First-principles data

PBEsol predicts that ordered PbMo0.5W0.5O4 (I-4, #82) has a calculated bandgap of 2.7 eV.
HSE06 gives ordered Al0.75Ga0.25As (P3m1, #156) a calculated bandgap of 2.0 eV. Measurements on Al0.75Ga0.25As (alloy, F-43m) find a band gap of 2.0 eV (300 K, indirect, Schottky barrier photoresponse).
r2SCAN predicts that a (110)-oriented surface of PtCuO2 (Pmna, #53) (8.2 Å film) has a calculated bandgap of 0.0 eV.
HSE06@PBE predicts that a (001)-oriented surface of pyrite platinum diphosphide (11.4 Å film) (remark: doubtful: the step to a band edge, which was taken from another method's bands, may not hold here) has a calculated bandgap of 0.4 eV.
PBEsol gives a (100)-oriented surface of VNbO4 (P-42_1m, #113) (4.7 Å film) a calculated bandgap of 0.0 eV.
HSE06@PBE predicts that a (11-20)-oriented surface of Ga3P2As (P3m1, #156) (3.9 Å film) has a calculated bandgap of 2.4 eV.
HSE06@PBE gives Janus SnSSe a calculated bandgap of 1.4 eV. Experiment gives SnSSe (alloy, P-3m1) a band gap of 1.59 eV (nanostructure, diffuse reflectance).
HSE03 gives a (11-20)-oriented surface of ordered Ga0.8Al0.2P (R3m, #160) (5.8 Å film) a calculated bandgap of 0.8 eV.
HSE06@PBE predicts that ordered Hf2.5Zr0.5N4 (I-4, #82) has a calculated bandgap of 2.9 eV.
PBE predicts that HfZr3Ni7Ge6 (R-3m, #166) has a calculated bandgap of 0.0 eV.
PBE+D3(BJ) gives ordered AlAs0.5Sb0.5 (P3m1, #156) a calculated bandgap of 0.4 eV.
PBEsol+D3(BJ) predicts that a (110)-oriented surface of β-strontium disilicide (I4_1/amd, #141) (4.7 Å film) has a calculated bandgap of 0.0 eV. In experiments on bulk SrSi2 (SrSi2 type, P4332), the band gap is 0.04 eV (thermal gap from carrier density at 180-300 K, Hall carrier density).
HSE06@PBE predicts that a sheet of Sn3S2Se4 (C2/m) (1 layer) has a calculated bandgap of 1.4 eV.
rVV10 predicts that a sheet of SnO (Pmn21) (3 layers) has a calculated bandgap of 1.8 eV. Experiment gives SnO (P4/nmm) an optical gap of 4.2 eV (nanostructure, 1 layer, electron energy-loss onset).
HSEsol gives a (11-20)-oriented surface of ordered Mg0.4Zn0.6S (R3m, #160) (7.7 Å film) a calculated bandgap of 3.9 eV.
PBE predicts that SnSi2O6 (C222, #21) has a calculated bandgap of 3.3 eV.